Computed values

Y4Hf2TiSnO14 (space group C2/m)
functional: MACE-MPA-0 (machine-learned potential)
VRH shear modulus G: 98.67 GPa
Hill-averaged Young's modulus: 251.7 GPa
highest phonon frequency at q = 0 for the cell used in the calculation: 756.9 cm-1
excess enthalpy over a mechanical mixture of R-3m Y4Ti3SnO14 and R-3m Y4Hf3SnO14: 0.481 meV/atom
isotropic Poisson ratio (VRH): 0.275
isotropic aggregate VP: 7.022 km s⁻¹

(001)-oriented Ir2Co3 surface (space group Immm), 6.5 Å film
functional: BLYP
magnetic moment: 1.3 μB per atom

(11-20)-oriented In3P2As surface (space group P3m1), 8.3 Å film
functional: GGA-PBE
conduction band minimum below the vacuum level: 3.7 eV

TiTaO4 (space group I41md), Pb atom occupying a Ti lattice site, 1 in 6
functional: GGA-PBE
a: 6.799 angstrom
lattice constant c: 6.218 angstrom
mean distance between the dopant and its 6 nearest neighbours: 2.369 angstrom
change in cell volume per atom: 4.323 %

(010)-oriented Sc2Nb2AuAg surface (space group Cm), 9.1 Å film
functional: GGA-PBE
mean nearest-neighbor separation: 2.766 angstrom
geometric slab thickness excluding atomic radii: 7.635 angstrom
minimum atomic pair distance r_min: 2.518 angstrom

(010)-oriented W2Co2BP surface (space group Pmn21), 17.5 Å film
functional: GGA-PBE
remark: doubtful: it includes the strain energy of another functional's geometry
specific surface energy: 2.7 J m-2

(110)-oriented IrCuAl2 surface (space group Cmme), 6.5 Å film
functional: r2SCAN+SOC
DOS near EF (about ±0.2 eV): 0.471 states/eV per atom

NaCrS2 (space group P-3m1)
functional: GGA-PBEsol
max. atomic spin moment ms: 2.715 Bohr magnetons
lab value: NaCrS2 (O3-type layered, rhombohedral, R-3m): ordered moment 3 μB (for Cr, quoted experimental value)